Simulation summary

Crystal, Space group, Case, Functional, Remark, Calculated Eg (direct) [eV], observed
Ga3BP3Bi, Amm2, -, DFT-HSE06, -, 1.077, -
Bi₂OS₂, "P4/nmm, tetragonal", "+3% biaxial strain in the (110) plane, other dimensions held", PBEsol+D3, -, 0.799, "unstrained Bi2OS2 (tetragonal layered, CeOBiS2 type, P4/nmm): band gap = 0.99 eV (powder, diffuse reflectance)"
RbScTe₂, "R3̄m, rhombohedral", "+1% uniaxial strain along [1-100], other dimensions held", DD-RSH-CAM+SOC, -, 2.388, -
Au₃TaSe₂Te₂, "Cmm2, orthorhombic", -, r2SCANh, -, 1.998, -
BaCaLa₂O₅, "Immm, orthorhombic", -, DFT-HSE06, -, 3.945, -
ZnHfN₂, "P3m1, trigonal", at 20 GPa, GW (G0W0@r2SCAN), -, 4.110, -
BaSrB₂S₅, "P1, triclinic", -, RS-DDH, -, 4.349, -
ordered ZnSn₀.₅Si₀.₅N₂, "I4̄, tetragonal", -, DFT-PBEsol, -, 1.517, -
Ga3B2Sb5, Imm2, -, DFT (LDA), doubtful: the gap is so narrow that the bands may be crossed or inverted, 0.222, -
Cd₅ZnSSe₅, "R3, rhombohedral", -1% biaxial strain in the (0001) plane, r2SCAN+rVV10, -, 1.251, -
BaCuSbSe₃, "P2₁/m, monoclinic", -, HSEsol, -, 1.364, -
KAgZn₃O₄, "Cm, monoclinic", "+2.4% biaxial strain in the (010) plane, other dimensions held", HLE17, -, 1.237, -
ordered Cs₀.₅Rb₀.₅LiHgSe₂, "Cmm2, orthorhombic", -, RS-DDH, -, 3.559, -
AgAlSiSe₄, "I4̄, tetragonal", +1% uniaxial strain along [001], SCAN, -, 2.643, -
SnHgS₂, "P3m1, trigonal", +1.5% uniaxial strain along [11-20], B3LYP, -, 1.785, -
ordered MgS₀.₅Te₀.₅, "I4̄2d, tetragonal", at 3 GPa, DFT-HSE06, -, 3.584, -
Zn2SSe, P-4m2, +2.4% biaxial strain in the (001) plane, LAK, -, 2.365, -
MgCdO2, R3m, -, DFT-HSE06, -, 2.172, -
B4 MgSe, -, -, PBE0, -, 4.283, "MgSe (zincblende, F-43m): band gap = 4.0 eV"
In2Ga4PAs5, Pmm2, -, evGW0@PBEsol, -, 0.946, -
BiRhF₆, "R3̄, rhombohedral", -, N12, -, 1.817, -
ordered Cs₀.₅Rb₀.₅Te, "Pmc2₁, orthorhombic", -1% biaxial strain in the (001) plane, DFT-HSE06, -, 1.797, -
ordered MgTe₀.₇₅S₀.₂₅, "Cm, monoclinic", -, DFT-HSE06, -, 2.717, -
6R-PbI₂, -, -, evGW0@r2SCAN, -, 3.330, PbI2 (P-3m1): band gap = 2.3 eV
Mg3BN3, P63/mmc, "-3% biaxial strain in the (0001) plane, other dimensions held", revM06, -, 4.639, -
GaAl3N4, R3m, -1% biaxial strain in the (0001) plane, DFT-HSE06, -, 4.544, "GaAl3N4 (alloy, P63mc): band gap = 5.2 eV (film, doped, 295 K, photoluminescence)"
ordered Mg₀.₄Cd₀.₆S, "R3m, rhombohedral", at 1 GPa, DFT-r2SCAN, -, 2.195, -
CaAgSb, "P6₃mc, hexagonal", -, r2SCAN+D3(BJ), -, 0.857, -
SrBi₂O₄, "C2/m, monoclinic", +1% uniaxial strain along [001], RS-DDH+SOC, -, 4.170, -
AgCl, P63mc, -, DFT-r2SCAN, -, 1.609, "AgCl (Fm-3m): smallest direct gap = 5.1 eV (roughly, at an unstated temperature, from the absorption edge)"
RhGaS, "Pmn2₁, orthorhombic", -1% uniaxial strain along [010], AM05, -, 0.550, -
RbK4CuO2Se, P4/mmm, -, vdW-DF-cx, -, 1.202, -